Q: What does DFT-PBEsol give for PtNi5Al2 (R-3m) (remark: doubtful)?
A: The average DOS within approximately ±0.2 eV of the Fermi level is 0.756 states/eV per atom.

Q: What does vdW-DF-C09 give for Ag2InN2I (I-4m2) (+1% biaxial strain in the (001) plane)?
A: The average DOS within approximately ±0.2 eV of the Fermi level is 0.355 states/eV per atom, the total energy per atom referenced to zero strain is 2.540 meV/atom and the average of the two in-plane principal stresses (tension taken as positive) is 2.174 GPa.

Task: estimate the DFT-PBE result for rock-salt hafnium carbide.
Answer: average DOS within approximately ±0.2 eV of the Fermi level 0.139 states/eV per atom, G_Hill 184.8 GPa, isotropic Young's modulus in the Voigt–Reuss–Hill (VRH) scheme 441.5 GPa, elastic stiffness coefficient c11 513.6 GPa, elastic stiffness coefficient c12 104.0 GPa and elastic stiffness coefficient c44 172.6 GPa
As measured, it has a shear modulus of 193 GPa (B1 NaCl), a Young's modulus of 424 GPa (rock salt), a C11 of 500 GPa, a C12 of 114 GPa (B1 NaCl, 298 K) and a C44 of 180 GPa.

Task: estimate the DFT (LDA) result for orthorhombic LiTi3O4 (Cmmm, orthorhombic) (at 15 gigapascals).
Answer: average DOS within approximately ±0.2 eV of the Fermi level 0.396 states/eV per atom

Task: estimate the DFT-PBEsol result for tetragonal W2MoGeSi5 (I4mm, tetragonal).
Answer: average DOS within approximately ±0.2 eV of the Fermi level 0.101 states/eV per atom

Task: estimate the WC result for TiAl (I41/amd).
Answer: average DOS within approximately ±0.2 eV of the Fermi level 0.564 states/eV per atom and average electron speed at the Fermi level 3.041 10⁵ m/s

Task: estimate the DFT-PBEsol result for orthorhombic WVN2 (Imm2, orthorhombic).
Answer: average DOS within approximately ±0.2 eV of the Fermi level 0.489 states/eV per atom and average electron speed at the Fermi level 4.095 10⁵ m/s

Q: What does PW91 give for monoclinic germanium carbide (Cm, monoclinic) (remark: doubtful)?
A: The average DOS within approximately ±0.2 eV of the Fermi level is 0.231 states/eV per atom.

Q: What does DFT-r2SCAN give for orthorhombic Sn2Si3CGe4 (Imm2, orthorhombic)?
A: The average DOS within approximately ±0.2 eV of the Fermi level is 0.094 states/eV per atom.

Q: What does DFT-PBE give for cubic Re3SnC (Pm-3m, cubic)?
A: The average DOS within approximately ±0.2 eV of the Fermi level is 1.016 states/eV per atom.

Q: What does DFT-PBE give for RhPt (R-3m)?
A: The average DOS within approximately ±0.2 eV of the Fermi level is 1.685 states/eV per atom and the average electron speed at the Fermi level is 4.329 10⁵ m/s.

Task: estimate the DFT-r2SCAN result for hexagonal In2Mn2N3Cl3 (P-6m2, hexagonal).
Answer: average DOS within approximately ±0.2 eV of the Fermi level 0.129 states/eV per atom, spin polarisation near the Fermi level 41.95 % and max. atomic spin moment ms 3.800 μB

Task: estimate the DFT-PBEsol result for trigonal praseodymium(III) oxide (P-3m1, trigonal) (under uniaxial strain of -1.5% in the [1-100] direction).
Answer: average DOS within approximately ±0.2 eV of the Fermi level 2.179 states/eV per atom, spin polarisation near the Fermi level 100 %, max. atomic spin moment ms 1.856 μB, total energy per atom referenced to zero strain 1.207 meV/atom and uniaxial stress (tension positive) -1.901 GPa

Q: What does DFT-r2SCAN give for CuMg (Pm-3m) (+0.75% shear strain between [001] and [110])?
A: The average DOS within approximately ±0.2 eV of the Fermi level is 0.276 states/eV per atom, the average electron speed at the Fermi level is 12.05 10⁵ m/s, the total energy per atom referenced to zero strain is 0.144 meV/atom and the shear stress component is 0.454 GPa.

Task: estimate the DFT-PBEsol result for Na4CdTl3 (P-4m2) (-3% biaxial strain in the (100) plane, other dimensions held).
Answer: average DOS within approximately ±0.2 eV of the Fermi level 0.256 states/eV per atom

Task: estimate the WC result for tetragonal Ba2CeWS6 (P4/mmm, tetragonal) (remark: doubtful).
Answer: average DOS within approximately ±0.2 eV of the Fermi level 0.477 states/eV per atom

Q: What does DFT-PBE give for rhombohedral MoTi3Ge4 (R3, rhombohedral) (in the unit cell of MoMn3Ge4)?
A: The average DOS within approximately ±0.2 eV of the Fermi level is 0.648 states/eV per atom.

Q: What does DFT-PBE give for Ba3WSe6 (Fm-3m)?
A: The average DOS within approximately ±0.2 eV of the Fermi level is 0.422 states/eV per atom.

Task: estimate the DFT-PBE result for monoclinic ordered NbW0.75Mo0.25 (Pm, monoclinic).
Answer: average DOS within approximately ±0.2 eV of the Fermi level 0.651 states/eV per atom

Q: What does DFT-PBE give for orthorhombic Pd3Sn (Pmmn, orthorhombic) (in the unit cell of Ag3Sn)?
A: The average DOS within approximately ±0.2 eV of the Fermi level is 0.438 states/eV per atom.

Task: estimate the DFT-PBEsol result for La2MnFeSi2 (P-4m2).
Answer: average DOS within approximately ±0.2 eV of the Fermi level 1.050 states/eV per atom, spin polarisation near the Fermi level -45.13 % and max. atomic spin moment ms 1.648 μB

Q: What does DFT-PBE give for monoclinic GeSi2C2Sn (Cm, monoclinic) (under biaxial strain of -0.75% in the (100) plane)?
A: The average DOS within approximately ±0.2 eV of the Fermi level is 0.103 states/eV per atom, the total energy per atom referenced to zero strain is 1.530 meV/atom and the average of the two in-plane principal stresses (tension taken as positive) is -1.988 GPa.

Q: What does PBE+D3(BJ) give for cubic tungsten trisulfide (Pm-3m, cubic)?
A: The average DOS within approximately ±0.2 eV of the Fermi level is 0.631 states/eV per atom, the average electron speed at the Fermi level is 5.262 10⁵ m/s and the energy difference ΔE with respect to the P4/nmm phase is 46.95 meV/atom.

Task: estimate the rev-vdW-DF2 result for SnHgSeTe (Pm) (remark: doubtful: the k-mesh, or the interpolation on it, may be too coarse).
Answer: average DOS within approximately ±0.2 eV of the Fermi level 0.436 states/eV per atom

Task: estimate the DFT (LDA) result for tetragonal FePd2Ni3 (P4mm, tetragonal).
Answer: average DOS within approximately ±0.2 eV of the Fermi level 1.433 states/eV per atom, spin polarisation near the Fermi level -66.08 % and max. atomic spin moment ms 2.651 μB

Q: What does LAK give for orthorhombic PdPtSn8 (C222, orthorhombic) (+3% strain along [100], no Poisson relaxation) (remark: doubtful)?
A: The average DOS within approximately ±0.2 eV of the Fermi level is 0.325 states/eV per atom.

Q: What does DFT-r2SCAN give for rhombohedral Ti2Si3C5 (R3m, rhombohedral) (in the unit cell of Sn2Si3C5)?
A: The average DOS within approximately ±0.2 eV of the Fermi level is 0.353 states/eV per atom.

Task: estimate the DFT (LDA) result for trigonal Pt3S4Se2 (P-3m1, trigonal) (remark: doubtful).
Answer: average DOS within approximately ±0.2 eV of the Fermi level 0.175 states/eV per atom

Task: estimate the DFT-PBE result for antiperovskite La3InC.
Answer: average DOS within approximately ±0.2 eV of the Fermi level 0.733 states/eV per atom

Task: estimate the SCAN result for tetragonal FeBrCl (P4/nmm, tetragonal) (remark: doubtful: the result may have an error that comes from the set-up or the analysis).
Answer: average DOS within approximately ±0.2 eV of the Fermi level 1.789 states/eV per atom and spin polarisation near the Fermi level -99.52 %

Task: estimate the SCAN result for 3R-niobium disulfide.
Answer: average DOS within approximately ±0.2 eV of the Fermi level 0.842 states/eV per atom and average electron speed at the Fermi level 2.454 10⁵ m/s

Task: estimate the DFT (LDA) result for L12 VPt3 (in the unit cell of VZn3).
Answer: average DOS within approximately ±0.2 eV of the Fermi level 1.030 states/eV per atom, average electron speed at the Fermi level 2.787 10⁵ m/s, spin polarisation near the Fermi level 73.28 % and max. atomic spin moment ms 1.390 μB
Measurements on unstrained VPt3 (phase not stated) find an ordered moment of 1 μB (for V, 1.7 K, atomically ordered).